Formula & Space group & Case & lab value & Theory & Theoretical minimum direct band gap [eV] \\
\hline
(110)-oriented zinc-blende GaP surface & - & 3.9 Å thick layer & bulk GaP (F-43m): smallest direct gap 2.89 eV & GLLB-SC & 3.186 \\
(001)-oriented rock-salt CsCl surface & - & 3.4 Å thick layer & bulk CsCl (Pm-3m): band gap 8.3 eV & HSE06@PBE & 5.624 \\
Ge$_{2}$N$_{2}$O & Imm2, orthorhombic & - & - & HSE06@PBE & 4.112 \\
Sb$_{2}$STe$_{2}$ & R3m, rhombohedral & two-dimensional crystal, 1-layer-thick film & - & HSE & 1.195 \\
(010)-oriented In$_{3}$GaP$_{2}$As$_{2}$ surface & Cm, monoclinic & 8.3 Å thick layer & - & HSE06@PBE & 1.782 \\
(100)-oriented ordered Ge$_{0.5}$Si$_{0.5}$O$_{2}$ surface & Pmn2$_{1}$, orthorhombic & 8.4 Å thick layer & - & PBE+D3(BJ) & 1.121 \\
PtS & - & (101)-oriented film, thickness ≈ 9 Å & - & HSE06@PBE & 1.389 \\
GaAl4Sb5 & Imm2 & (100) surface, 8.7 Å film & Al0.8Ga0.2Sb (alloy, F-43m): band gap 1.49 eV (300 K, cast ingot, p-type 8.6e17 to 2.8e18 cm-3, optical) & HSE06+D3(BJ) & 1.285 \\
1T-SnSe2 & P-3m1 & sheet, 1 layer & bulk SnSe2 (CdI2 type (C6), P-3m1): smallest direct gap 1.62 eV (direct transition, optical absorption) & PBE+D3(BJ) & 1.131 \\
HfZrS$_{3}$Se & Pm, monoclinic & two-dimensional crystal, 2-layer & - & PBE0@PBE & 2.346 \\
AsSbSe2Te & R3m & sheet, 3 layers & - & HSE06@PBE & 0.611 \\
Zn$_{2}$PBr & P3m1, trigonal & two-dimensional crystal, 2-layer & - & HSE & 0.895 \\
beta-Si3N4 & P63/m & - & Si3N4 (c (cubic), Fd-3m): band gap 4.8 eV & PBE+D3 & 4.443 \\
(010)-oriented CdSb-type ZnSb surface & - & 3.9 Å thick layer & - & HSE06@PBE & 1.749 \\
Sb2Se3 & Pnma & - & smallest direct gap 1.17 eV (orthorhombic, 298 K) & PBE0@PBE & 1.873 \\
(11$\bar{2}$0)-oriented CuPt-ordered In$_{0.5}$Al$_{0.5}$P surface & - & 8.1 Å thick layer & In0.5Al0.5P (alloy, F-43m): smallest direct gap 2.61 eV (film, 6e+17 carriers per cm³, p-type cladding layer in laser structure, photoreflectance) & HSE & 2.517 \\